{"compound": "copper aluminium ditelluride (CuAlTe2)", "space_group": "I-42d", "system": "ruthenium replacing copper, 1 of 8 replaced", "method": "HSE06 hybrid DFT", "remark": "doubtful: the run may have ended in a false, metastable or unconverged electronic or spin state", "calculated widest gap in the density of states around EF [eV]": 0.239, "calculated HOMO-LUMO energy gap ΔEHL [eV]": 0.000, "net spin magnetic moment per cell [Bohr magnetons]": 1, "maximum site-projected spin moment [Bohr magnetons]": 0.777, "observed": "undoped CuAlTe2 (I-42d): band gap 2.18 eV (single crystal, 80 K, absorption edge from transmission and reflection)"}
{"compound": "RuCo5Ni", "space_group": "R3m", "system": "(11-20) surface, 5.0 Å film", "method": "DFT (PBEsol)", "WF [eV]": 4.53}
{"compound": "MoNbS8W2", "space_group": "Imm2", "method": "TM", "DOS within ~0.4 eV of EF [states/eV per atom]": 0.286}
{"compound": "Ga2InP3", "space_group": "P3m1", "method": "r2SCAN meta-GGA", "lattice constant a [Å]": 3.958, "c-axis lattice parameter [Å]": 19.49}
{"compound": "HfTaMn2", "space_group": "P4/mmm", "method": "BEEF-vdW", "remark": "doubtful: it includes the strain energy of another functional's geometry", "heat of formation [eV per atom]": -0.22}
{"compound": "AsIn6P5", "space_group": "Pmm2", "system": "neutral indium vacancy defect (site 2 of 4), 24-atom host supercell, chemical potentials taken from the elemental phases", "method": "r2SCAN meta-GGA", "defect formation enthalpy ΔHf [eV]": 4.78}
{"compound": "Mo3Ta2W3", "space_group": "Pmm2", "system": "neutral tungsten antisite on the tantalum site (next to 4 Mo, 4 Ta and 6 W), 32-atom simulation cell", "method": "r2SCAN+D3(BJ)-ATM", "DOS within ~0.4 eV of EF [states/eV per atom]": 0.428}
{"compound": "Fe4Ni5(010) surface", "space_group": "Immm", "system": "4.4 Å thin film", "method": "PBEsol+DMFT", "largest persistent d-electron local moment in the paramagnet [Bohr magnetons]": 2.722, "instantaneous d-shell moment (maximum over sites) [Bohr magnetons]": 2.863}